Simulation summary

Q: What does r2SCAN give for Fr₂KBiH₂F₄ in I4/mmm, #139?
A: The a is 6.847 Å, the c is 9.578 Å, the D$_{calc}$ is 5.711 g/cm^3 and the nearest-neighbor distance averaged over all atoms is 2.507 Å.

In experiments on unstrained NaS (β, Li2O2 type, P63/mmc), a = 4.494, c = 10.228 Å (X-ray diffraction) and the density is 2.05 g/cm³.
Task: estimate the PBEsol result for beta-sodium disulfide in P6$_{3}$/mmc (biaxially strained by +1% in the (0001) plane).
Answer: a 4.501 Å, c 9.991 Å, D$_{calc}$ 2.086 g/cm^3, nearest-neighbor distance averaged over all atoms 2.522 Å, minimum distance from S to its nearest neighbors 2.158 Å and distance from sulfur to the furthest atom in its first coordination sphere 2.158 Å

Task: estimate the r2SCAN result for NbMgN$_{2}$ in R-3m.
Answer: a 3.053 Å, c 15.50 Å, D$_{calc}$ 5.781 g/cm^3, nearest-neighbor distance averaged over all atoms 2.177 Å and mean bond length at the Nb site for 6-fold coordination 2.168 Å

When Ga2S3 (P61) is measured, a = 6.385, c = 18.04 Å (diffraction structure determination). When Ga2S3 (Cc) is measured, the density is 3.7 g/cm³.
Task: estimate the r2SCAN result for hexagonal gallium(III) sulfide in P6$_{1}$.
Answer: a 6.476 Å, c 18.14 Å, D$_{calc}$ 3.562 g/cm^3 and distance from gallium to the furthest atom in its first coordination sphere 2.335 Å

Q: What does r2SCAN give for Sn$_{2}$AuNi$_{2}$ in P3m1 (under an applied pressure of 12 GPa)?
A: The a is 4.179 Å, the c is 5.182 Å, the D$_{calc}$ is 11.69 g/cm^3, the nearest-neighbor distance averaged over all atoms is 2.517 Å, the minimum distance from Ni to its nearest neighbors is 2.443 Å and the distance from nickel to the furthest atom in its first coordination sphere is 2.744 Å.

Task: estimate the r2SCAN result for Pb$_{4}$AgNi in P4/mmm.
Answer: a 4.717 Å, c 6.973 Å, D$_{calc}$ 10.65 g/cm^3 and nearest-neighbor distance averaged over all atoms 2.874 Å

Q: What does r2SCAN give for GaRuSc in P-62m?
A: The a is 7.130 Å, the c is 3.312 Å, the D$_{calc}$ is 7.371 g/cm^3 and the nearest-neighbor distance averaged over all atoms is 2.616 Å.

Measurements on BaBr2 (orthorhombic, Pnma) find a density of 4.781 g/cm³ (298 K).
Task: estimate the r2SCAN result for hexagonal barium bromide in P-62m.
Answer: a 8.543 Å, c 4.882 Å, D$_{calc}$ 4.797 g/cm^3, nearest-neighbor distance averaged over all atoms 3.322 Å, minimum distance from Br to its nearest neighbors 3.226 Å and distance from bromine to the furthest atom in its first coordination sphere 3.914 Å

Task: estimate the r²SCAN+D3(BJ) result for In$_{2}$Sb$_{2}$S$_{3}$Se$_{3}$ in R3m (biaxially strained by +1% in the (0001) plane).
Answer: a 3.974 Å, c 54.99 Å, D$_{calc}$ 5.341 g/cm^3, nearest-neighbor distance averaged over all atoms 2.691 Å, minimum distance from Sb to its nearest neighbors 2.661 Å and distance from antimony to the furthest atom in its first coordination sphere 2.987 Å

Task: estimate the r2SCAN result for Rb$_{2}$TeS$_{2}$ in Cmc2$_{1}$.
Answer: a 7.719 Å, lattice parameter b 10.80 Å, c 7.906 Å, D$_{calc}$ 3.655 g/cm^3, nearest-neighbor distance averaged over all atoms 2.820 Å and minimum distance from Rb to its nearest neighbors 3.403 Å

Q: What does r2SCAN give for Mg$_{3}$Te$_{2}$Se in Immm?
A: The a is 4.088 Å, the lattice parameter b is 5.805 Å, the c is 12.33 Å, the D$_{calc}$ is 4.622 g/cm^3 and the nearest-neighbor distance averaged over all atoms is 2.836 Å.

Task: estimate the r2SCAN result for Ga$_{2}$AgZr in P4/mmm.
Answer: a 4.213 Å, c 3.946 Å, D$_{calc}$ 8.028 g/cm^3, nearest-neighbor distance averaged over all atoms 2.886 Å, minimum distance from Ag to its nearest neighbors 2.886 Å and distance from silver to the furthest atom in its first coordination sphere 2.979 Å

Measurements on InLa3O (Pm-3m) find a = 5.19 Å (powder).
Q: What does r2SCAN give for antiperovskite InLa$_{3}$O in Pm-3m?
A: The a is 5.086 Å, the D$_{calc}$ is 6.912 g/cm^3, the nearest-neighbor distance averaged over all atoms is 2.754 Å, the minimum distance from In to its nearest neighbors is 3.596 Å and the distance from indium to the furthest atom in its first coordination sphere is 3.596 Å.

Measurements on GaSe (R3m) find a = 3.747, c = 23.91 Å (γ). Measurements on GaSe (phase not stated) find a density of 5.03 g/cm³ (298 K).
Task: estimate the HSE06+D3 result for 3R-gallium selenide.
Answer: a 3.761 Å, c 24.58 Å, D$_{calc}$ 4.920 g/cm^3, nearest-neighbor distance averaged over all atoms 2.454 Å, minimum distance from Ga to its nearest neighbors 2.449 Å and distance from gallium to the furthest atom in its first coordination sphere 2.459 Å

In the lab, unstrained MgCN2 (R-3m) shows a = 3.273, c = 14.128 Å (powder X-ray diffraction).
Q: What does HSE06 give for MgCN$_{2}$ (magnesium cyanamide) in R-3m (biaxially strained by +2.25% in the (0001) plane)?
A: The a is 3.344 Å, the c is 14.01 Å, the D$_{calc}$ is 2.363 g/cm^3, the nearest-neighbor distance averaged over all atoms is 1.474 Å, the minimum distance from N to its nearest neighbors is 1.223 Å and the distance from nitrogen to the furthest atom in its first coordination sphere is 1.223 Å.

Task: estimate the r2SCAN result for Zn$_{2}$PtY$_{3}$ in P4/mmm.
Answer: a 3.550 Å, c 10.50 Å, D$_{calc}$ 7.435 g/cm^3 and nearest-neighbor distance averaged over all atoms 3.034 Å

Q: What does PBEsol give for AgCd$_{2}$Fe in P4/mmm (biaxially strained by +2% in the (001) plane)?
A: The a is 2.925 Å, the c is 7.835 Å, the D$_{calc}$ is 9.626 g/cm^3, the nearest-neighbor distance averaged over all atoms is 2.808 Å, the minimum distance from Ag to its nearest neighbors is 2.925 Å and the distance from silver to the furthest atom in its first coordination sphere is 2.931 Å.

Task: estimate the r2SCAN result for Zr$_{2}$Y$_{3}$N$_{4}$ in P-3m1.
Answer: a 3.357 Å, c 14.04 Å, D$_{calc}$ 6.120 g/cm^3 and nearest-neighbor distance averaged over all atoms 2.342 Å

Task: estimate the r2SCAN result for Mg3Co4Si4 in I-43m.
Answer: a 6.839 Å, D$_{calc}$ 4.371 g/cm^3 and nearest-neighbor distance averaged over all atoms 2.316 Å

Q: What does r²SCAN+D3(BJ) give for CuSiSO2 in Pmc21 (at 2 GPa)?
A: The a is 2.904 Å, the D$_{calc}$ is 3.866 g/cm^3, the nearest-neighbor distance averaged over all atoms is 1.800 Å, the minimum distance from O to its nearest neighbors is 1.597 Å, the distance from oxygen to the furthest atom in its first coordination sphere is 1.661 Å and the volume strain ε$_{V}$ is -5.018 %.

Q: What does HSE06+D3 give for IrSF in P3m1 (under an applied pressure of 2 GPa)?
A: The a is 3.334 Å, the c is 4.677 Å, the D$_{calc}$ is 8.972 g/cm^3, the nearest-neighbor distance averaged over all atoms is 2.241 Å, the minimum distance from Ir to its nearest neighbors is 2.239 Å and the distance from iridium to the furthest atom in its first coordination sphere is 2.247 Å.

As measured, unstrained FeAsTe (arsenopyrite type, P21/c) has a density of 7.98 g/cm³ (298 K, X-ray density).
Q: What does HSE06 give for FeAsTe in P2$_{1}$/c (under uniaxial strain of -2% in the [010] direction)?
A: The a is 6.169 Å, the lattice parameter b is 5.987 Å, the c is 6.200 Å, the D$_{calc}$ is 8.241 g/cm^3, the nearest-neighbor distance averaged over all atoms is 2.378 Å and the minimum distance from Te to its nearest neighbors is 2.527 Å.

Q: What does r2SCAN give for Nb5Si in Cmmm?
A: The a is 4.370 Å, the lattice parameter b is 13.58 Å, the c is 3.480 Å, the D$_{calc}$ is 7.923 g/cm^3, the nearest-neighbor distance averaged over all atoms is 2.781 Å and the mean bond length at the Nb site for 14-fold coordination is 3.017 Å.

Q: What does r2SCAN give for Pb$_{5}$S$_{3}$Se$_{2}$ in R-3m (under uniaxial strain of -4.5% in the [0001] direction)?
A: The a is 4.350 Å, the c is 50.08 Å, the D$_{calc}$ is 7.831 g/cm^3, the nearest-neighbor distance averaged over all atoms is 3.008 Å, the minimum distance from S to its nearest neighbors is 2.985 Å and the distance from sulfur to the furthest atom in its first coordination sphere is 2.989 Å.